Formula; Symmetry; Case; Theory; Remark; Result; measured
Sc2GaAl3N6; Cm; +1% uniaxial strain along [100], other dimensions held; DFT (PBEsol); -; theoretical band gap Eg 1.5 eV; -
ordered Hf0.5Zr0.5GeO4; P2; -; MACE-MPA-0 (machine-learned potential); -; "Hill shear modulus 69.04 GPa; isotropic Young's modulus in the Voigt–Reuss–Hill (VRH) scheme 183.1 GPa; Poisson's ratio (Voigt–Reuss–Hill average) 0.326; polycrystalline P-wave velocity 6.268 km s⁻¹; S-wave velocity of the polycrystalline material 3.188 km s⁻¹; elastic Debye temperature θD 477.4 K"; -
Bi4PO4I; C2/m; -; DFT (PBEsol); doubtful: the gap is so narrow that the bands may be inverted; direction-averaged hole mass mh (harmonic mean) 0.382 m_0; -
In2TeSe; -; sheet; PW91; -; theoretical band gap Eg 1.2 eV; -
RhCo; P-6m2; -; DFT (PBE); -; "density of states within about 0.2 eV of the Fermi energy 1.139 states/eV per atom; average band velocity magnitude at EF 3.523 10⁵ m/s; spin polarization near EF -20.65 %; maximum spin magnetic moment on a single atom 1.914 μ_B; ΔE relative to the CuPt-type structure -27.46 meV/atom"; -
ordered Cd0.5Zn0.5Te; P3m1; -1% biaxial strain in the (0001) plane; r2SCAN meta-GGA; -; electron band mass 0.11 m_0; -
Sr2CaTi2O7; I4mm; +0.75% biaxial strain in the (100) plane; PET-MAD-S 1.6 (machine-learned potential); -; average volume per atom 13 Å^3/atom; -
ordered PbSe0.5Te0.5; Pmc21; +3% biaxial strain in the (100) plane, other dimensions held; GFN1-xTB (tight binding); -; "energy relative to the unstrained structure 12.41 meV/atom; mean in-plane stress σ∥ (positive = tensile) 2.014 GPa"; -
galena (lead sulfide); -; -1.2% uniaxial strain along [001]; revPBE; -; theoretical band gap Eg 0.7 eV; unstrained PbS (Fm-3m): band gap 0.4 eV (bulk)
Si4GeC3; P-43m; -2% uniaxial strain along [111]; MACE-MPA-0 (machine-learned potential); -; "energy relative to the unstrained structure 4.087 meV/atom; uniaxial stress (+ tensile, − compressive) -5.070 GPa"; -
CsCl-type RhMg; Pm-3m; -; vdW-DF-C09; -; average volume per atom 15 Å^3/atom; volume 14.88 Å³/atom (diffraction)
LaMnFeGe2; I-4m2; +1.5% uniaxial strain along [110]; RPBE; doubtful; net spin moment 0.5 μB per atom; -
NbAs; I41md; -; DFT (PBEsol); -; average volume per atom 17 Å^3/atom; volume 17.39 Å³/atom (diffraction)
BaAl2SnO6; R32; -; SevenNet-0 (machine-learned potential); without LO-TO splitting; highest Γ-point phonon frequency 723 cm^-1; -
ordered ReW0.5Mo0.5O6; P4mm; +0.8% biaxial strain in the (001) plane; DFT (PBEsol); -; average volume per atom 14 Å^3/atom; -
tungsten mononitride; P63mc; -; DFT (PBEsol); -; "density of states within about 0.2 eV of the Fermi energy 0.669 states/eV per atom; average band velocity magnitude at EF 4.005 10⁵ m/s"; -
Sc2CS; P3m1; -1.5% biaxial strain in the (0001) plane; DFT (PBE); -; "energy relative to the unstrained structure 3.191 meV/atom; mean in-plane stress σ∥ (positive = tensile) -1.622 GPa"; -
lanthanum oxyselenide; P-3m1; -2% uniaxial strain along [0001]; DFT (PBEsol); -; "length of lattice vector a 4.075 Å; unit cell dimension c 6.955 Å; ρ_calc 6.454 g/cm^3; mean nearest-neighbour distance 2.505 Å; shortest center-to-vertex distance in the O coordination polyhedron 2.360 Å; largest O–ligand distance in the first coordination shell 2.430 Å"; unstrained La2O2Se (P-3m1): a = 4.07, c = 7.124 Å (diffraction)
ReRu; P3m1; -; DFT-LDA; -; density of states within about 0.2 eV of the Fermi energy 0.755 states/eV per atom; -
RbNiGe3O8; C2; -; PBE+U; -; "length of lattice vector a 9.319 Å; lattice parameter b 13.98 Å; unit cell dimension c 7.582 Å; conventional unit cell angle β 116.3 degrees"; -
gamma-indium monoselenide; R3m; -; PBE+D3(BJ); -; "ρ_calc 5.487 g/cm^3; mean nearest-neighbour distance 2.662 Å; length of lattice vector a 4.038 Å; unit cell dimension c 24.92 Å; minimum distance from In to any other atom 2.662 Å"; density 5.59 g/cm³ (rhombohedral), a = 4.015 Å (rhombohedral)
zincblende Si0.5Ge0.5; -; +1.8% shear strain between [110] and [001]; r2SCAN meta-GGA; -; "mean nearest-neighbour distance 2.391 Å; shortest center-to-vertex distance in the Ge coordination polyhedron 2.391 Å; largest Ge–ligand distance in the first coordination shell 2.412 Å"; -
ordered CsSrCl1.5Br1.5; P-4m2; -; DFT (PBEsol); -; electron band mass 0.38 m_0; -
cubic tin dioxide; Pa-3; +2% biaxial strain in the (111) plane, other dimensions held; DFT (PBE); doubtful: the gap is so narrow that the bands may be inverted; electron band mass 0.08 m_0; unstrained SnO2 (P42/mnm): electron mass 0.3 m_e (density-of-states)
ordered AlP0.25As0.25Sb0.5; P3m1; -; rSCAN; -; average volume per atom 25 Å^3/atom; -
Ta2NbSi6; C222; +0.8% biaxial strain in the (100) plane; DFT (PBE); -; "density of states within about 0.2 eV of the Fermi energy 0.385 states/eV per atom; energy relative to the unstrained structure 2.588 meV/atom; mean in-plane stress σ∥ (positive = tensile) 3.551 GPa"; -
Ca2TiSnO6; P4/mmm; -; MACE-MPA-0 (machine-learned potential); -; average volume per atom 13 Å^3/atom; -
ordered Ta2Se0.5Te0.5; -; nanosheet, +2.25% uniaxial strain in its plane, at right angles to a shortest lattice vector, other dimensions held; DFT (PBE); doubtful; electron work function 3.8 eV; -
ordered Rb0.5K0.5H2N; Pm; -1.5% uniaxial strain along [100]; DFT-LDA; -; electron band mass 0.39 m_0; -
HfWN2; P-6m2; -; DFT (PBE); -; enthalpy of formation -0.9 eV atom⁻¹; -
WNbIr2O8; Pmmm; -; DFT (PBEsol); -; density of states within about 0.4 eV of the Fermi energy 0.326 states/eV per atom; -
zirconium nitride; P63/mmc; -; LDA+SOC; doubtful; average band velocity magnitude at EF 4.758 10⁵ m/s; -